Computed values

Calculations on β-CuPd (under biaxial strain of +2% in the (001) plane) with GGA-PBEsol yield an average Fermi velocity of 3.600 10⁵ m/s, a ΔE vs. the undeformed cell of 3.289 meV/atom and an average in-plane stress (tensile positive) of 1.968 GPa.
Calculations on orthorhombic Cd3PSb (space group Pmm2) (under biaxial strain of +1% in the (001) plane) with GGA-PBEsol yield a maximum first-shell bond length around cadmium of 3.469 Å and a perpendicular strain ε⊥ along the (001) normal of -1.094 %.
With r2SCAN meta-GGA, we obtain for a two-dimensional crystal of SSeTi (uniaxial strain of +3% in the sheet plane, transverse to the shortest primitive vector, no Poisson relaxation) (remark: doubtful: the gap is so narrow that the bands may be crossed or inverted) a calculated smallest valence-to-conduction band gap at the same k-point of 0.212 eV.
Calculations on trigonal PdSeTe (space group P3m1) (under biaxial strain of +3% in the (0001) plane, other dimensions fixed) with GGA-PBE yield a density of states within about 0.2 eV of the Fermi energy of 0.445 states/eV per atom.
Calculations on trigonal ordered Sn0.2Si0.8C (space group P3m1) (under uniaxial strain of +1% in the [0001] direction) with MACE-MPA-0 (machine-learned potential) yield a V/N of 12 Å^3/atom.
Calculations on cubic O3SrV (space group Pm-3m) with GGA-PBE yield an enthalpy of formation of -2.8 eV/atom.
With CHGNet 0.3.0 (machine-learned potential), we obtain for monoclinic ordered Cd0.5Zn0.5O (space group Cm) (under biaxial strain of +0.75% in the (001) plane) a ΔE vs. the undeformed cell of 0.535 meV/atom and an average in-plane stress (tensile positive) of 0.806 GPa.
With r2SCAN meta-GGA, we obtain for Ga3P2As (space group Imm2) a V/N of 21 Å^3/atom.
With HSE06 hybrid DFT, we obtain for Hg2SSe (space group R-3m) (on the lattice of Pb2SSe) a calculated bandgap of 0.0 eV.
With GGA-PBEsol, we obtain for trigonal AlInN3Sc (space group P3m1) a V/N of 11 Å^3/atom.
With GGA-PBEsol, we obtain for trigonal AsGa2N (space group P3m1) an enthalpy of formation of -0.1 eV/atom.
Calculations on orthorhombic MnNi2Pd (space group Pmmm) (in the MnFeNi2 lattice) with GGA-PBEsol yield a net spin moment of 0.0 μB per atom.
With GGA-PBEsol, we obtain for monoclinic AlAs3GaIn2P (space group Cm) (under biaxial strain of +2.4% in the (001) plane) a lattice parameter a of 13.97 Å, a lattice constant b of 4.216 Å, a lattice parameter c of 7.007 Å, a calculated density of 4.777 g/cm^3, a nearest-neighbor distance averaged over all atoms of 2.473 Å and a shortest center-to-vertex distance in the P coordination polyhedron of 2.372 Å.
Calculations on orthorhombic GePbS2 (space group Pmc2_1) (under uniaxial strain of -0.5% in the [100] direction) with rev-vdW-DF2 yield a lattice parameter a of 3.904 Å, a lattice constant b of 4.291 Å, a lattice parameter c of 11.13 Å, a calculated density of 6.129 g/cm^3, a nearest-neighbor distance averaged over all atoms of 2.508 Å and a shortest center-to-vertex distance in the S coordination polyhedron of 2.361 Å.
Calculations on isoferroplatinum (FePt3) with SevenNet-l3i5 (machine-learned potential) (remark: not the ground state) yield a V/N of 15 Å^3/atom. In the lab, FePt3 (Pm-3m) shows a volume of 14.42 Å³/atom (diffraction).
Calculations on tetragonal Au4BrN (space group I-4m2) with PET-MAD-S 1.6 (machine-learned potential) yield a V/N of 19 Å^3/atom.